First-principles data

| Formula | Space group | System | Method | Remark | Result | measured |
|---|---|---|---|---|---|---|
| Na3SbO4 (sodium orthoantimonate) | No. 13 | - | DFT (r2SCAN) | - | lattice parameter a 5.764 Å; unit-cell parameter b 6.558 Å; c-axis lattice parameter 5.420 Å; interaxial angle β in the conventional cell 109.4 degrees | a = 5.795, b = 6.595, c = 5.418 Å (diffraction, on the paper's own axes) |
| GeSb4Te4 | P-3m1 | Sn substituting for Sb (6-fold site), 1 in 16 | DFT (PBE) | - | lattice parameter a 4.316 Å; c-axis lattice parameter 17.64 Å; average distance from the dopant site to its 6 nearest neighbors 3.151 Å; ΔV_atom/V_atom -0.336 % | - |
| θ-aluminum oxide | No. 12 | (110) surface, 11.4 Å thick layer | DFT (PBE) | - | valence band maximum below the vacuum level 6.44 eV | - |
| ordered In0.75Ga0.25Se | - | 2D slab | DFT (PBEsol) | doubtful | valence band maximum below the vacuum level 6.02 eV | - |
| NbSSe | No. 160 | 2D slab, number of layers: 4 | PBE+D3(BJ) | - | calculated energy gap 0.00 eV | - |
| ordered W0.5Mo0.5TeSe | - | 2D slab | WC | - | DOS within ~0.4 eV of EF 0.256 states/eV per atom | - |
| 2H-WSSe | - | 2D slab, number of layers: 2 | r²SCAN+D3(BJ) | - | hole effective mass mh* harmonically averaged over directions 1.161 m_0 | - |
| ordered LiCl0.5I0.5 | No. 166 | - | DFT (PBE) | - | lattice parameter a 3.987 Å; c-axis lattice parameter 19.34 Å; calculated density 3.298 g/cm³; mean NN distance 2.758 Å; shortest interatomic distance d_min 2.702 Å | - |
| NbRu2Ti | No. 225 | (110) surface, 8.7 Å thick layer | DFT (PBE) | - | workfunction 4.45 eV | - |
| CoNiAl2 | No. 123 | (110) surface, 6.0 Å thick layer | DFT (LDA) | - | workfunction 4.90 eV | - |
| LiNbS3 | No. 161 | (11-20) surface, 12.6 Å thick layer | DFT (PBE) | - | CBM depth below vacuum 5.16 eV | - |
| InPbTe2 | P4/mmm | - | PET-OMat-S (machine-learned potential) | - | E_form -0.34 eV per atom | - |